Computed values

[r2SCAN meta-GGA] Sr2LaAl9 (R-3m): calculated band gap = 0.0 eV
[GGA-PBEsol] Al5AsSb4 (Imm2), at 0.5 GPa (remark: without LO-TO splitting): highest phonon wavenumber at q = 0 (without LO–TO splitting) = 341 cm-1
[HSE06 hybrid DFT] InCdBiBr₂Cl₄ (C2): average nearest-neighbor distance around Cl (CN = 2) = 2.694 Å, average nearest-neighbor distance around Br (CN = 2) = 2.826 Å
[r2SCAN meta-GGA] Mg₄InGaAs₂N₈ (Pm), lattice fixed to that of Mg₄InGaSb₂N₈ (remark: without LO-TO splitting): highest phonon wavenumber at q = 0 (without LO–TO splitting) = 717 cm-1
[r2SCAN meta-GGA] Cs₂GeF₂Cl₄ (I4/mmm), pressurized to 2 GPa: a-axis length = 6.709 Å, c-axis length = 10.09 Å, density = 3.790 g/cm^3, avg. NN distance rNN = 2.384 Å, shortest bond length from F to its first coordination sphere = 1.811 Å, longest F bond length in the first coordination shell = 1.811 Å
[r2SCAN meta-GGA] CsRb₂CeCl₆ (R3): second-order elastic constant C44 = 5.25 GPa, maximum site-projected spin moment = 0.995 Bohr magnetons, Poisson's ratio from the Hill-averaged bulk and shear moduli = 0.364, longitudinal wave speed cL in a polycrystal = 2.631 km s⁻¹, polycrystalline transverse sound velocity = 1.218 km s⁻¹, Debye temperature from elastic constants = 119.6 K
[r2SCAN meta-GGA] K2Ba2AsP (P-4m2): εs = 10
[r2SCAN meta-GGA] rutile SnO₂ (P4₂/mnm), +2.4% uniaxial deformation along [100]: lowest optical phonon frequency at Γ (imaginary shown as negative) = 127.3 cm-1, κl,avg (300 K) = 43.01 W/(m K), lattice contribution to the thermal conductivity normal to the c axis at room temperature = 35.91 W/(m K), κL,c(300 K) = 57.22 W/(m K), average κL at room temperature (isotopically pure) = 45.43 W/(m K) [measured: unstrained SnO2 (P42/mnm): thermal conductivity 30.3 W/(m K) (ceramic, 311 K, 98% SnO2, bulk density 6.62 g/cm3), thermal conductivity 98 W/(m K) (along c, 300 K); unstrained SnO2 (rutile, P42/mnm): thermal conductivity 55 W/(m K) (in the basal plane)]
[r2SCAN0] galena (PbS), biaxially strained by +2% in the (111) plane, cell otherwise fixed: calculated direct band gap = 1.779 eV, strain energy Es = 7.814 meV atom⁻¹, mean in-plane stress σ∥ (positive = tensile) = 2.518 GPa [measured: unstrained PbS (rocksalt, Fm-3m): smallest direct gap 0.41 eV (300 K, direct)]
[GGA-PBEsol] γ''-NbNi₃: lowest optical phonon frequency at Γ (imaginary shown as negative) = 182.4 cm-1
[MACE-MPA-0 (machine-learned potential)] SnGe₂SiSe₈ (P4̄): lowest optical phonon frequency at Γ (imaginary shown as negative) = 25.08 cm-1
[HSE06 hybrid DFT] Hf₄TaW₃Si₄ (I4̄2m), under biaxial strain of -2.25% in the (001) plane: strain energy Es = 24.32 meV atom⁻¹, mean in-plane stress σ∥ (positive = tensile) = -10.75 GPa
[r2SCAN meta-GGA] ZrRuFeSn (F4̄3m): a-axis length = 6.333 Å, density = 9.592 g/cm^3, avg. NN distance rNN = 2.742 Å
[PET-OMAD-S+D3(BJ) (machine-learned potential)] 2H-SnS2 (P-3m1): lowest optical phonon frequency at Γ (imaginary shown as negative) = 211.3 cm-1, κl,avg (300 K) = 9.905 W/(m K), lattice contribution to the thermal conductivity normal to the c axis at room temperature = 13.51 W/(m K), κL,c(300 K) = 2.687 W/(m K), average κL at room temperature (isotopically pure) = 10.19 W/(m K) [measured: SnS2 (P-3m1): thermal conductivity 3.45 W/(m K) (nanostructure, 16 nm, in the basal plane, 295 K, microfabricated thermoelectric measurement platform)]
[GGA-PBEsol] In₃Al₂P₄Sb (Imm2), lattice fixed to that of In₃Al₂As₄Sb: lowest optical phonon frequency at Γ (imaginary shown as negative) = 44.12 cm-1
[PET-MAD-S 1.6 (machine-learned potential)] TlZnRhI₆ (P312), lattice fixed to that of TlCdRhI₆ (remark: without LO-TO splitting): highest phonon wavenumber at q = 0 (without LO–TO splitting) = 189 cm-1
[HSEsol] Sr₂NbO₄ (I4/mmm), +2% uniaxial deformation along [110] (remark: without LO-TO splitting): highest phonon wavenumber at q = 0 (without LO–TO splitting) = 629 cm-1
[AM05] BaPt₂Al₂ (I4/mmm), lattice fixed to that of BaPt₂Zn₂: density of states within about 0.2 eV of the Fermi energy = 0.539 states/eV per atom
[DFT-LDA] RuIn₃ (P4₂/mnm), under biaxial strain of -1.2% in the (110) plane: calculated band gap = 0.2 eV
[rVV10] Bi₄O₂S₂TeSe (Cm): lowest optical phonon frequency at Γ (imaginary shown as negative) = 34.17 cm-1
[HSE06 hybrid DFT] Cd3Zn3Te5Se (Cm), on the lattice of Pb3Zn3Te5Se: calculated direct band gap = 1.369 eV
[GGA-PBEsol] In₇N₃Sb₄ (R3): density of states within about 0.4 eV of the Fermi energy = 0.221 states/eV per atom, arithmetic mean of the Voigt and Reuss shear moduli = 24.42 GPa, Hill-averaged Young's modulus = 65.30 GPa, second-order elastic constant C11 = 104.6 GPa, second-order elastic constant C12 = 44.98 GPa, second-order elastic constant C13 = 46.48 GPa
[CHGNet 0.3.0 (machine-learned potential)] CrTiSi₃C₅ (P3m1), under biaxial strain of -1% in the (0001) plane: cell volume per atom = 11 Å^3/atom
[HSE03] MoAu (Pmmn): calculated band gap = 0.0 eV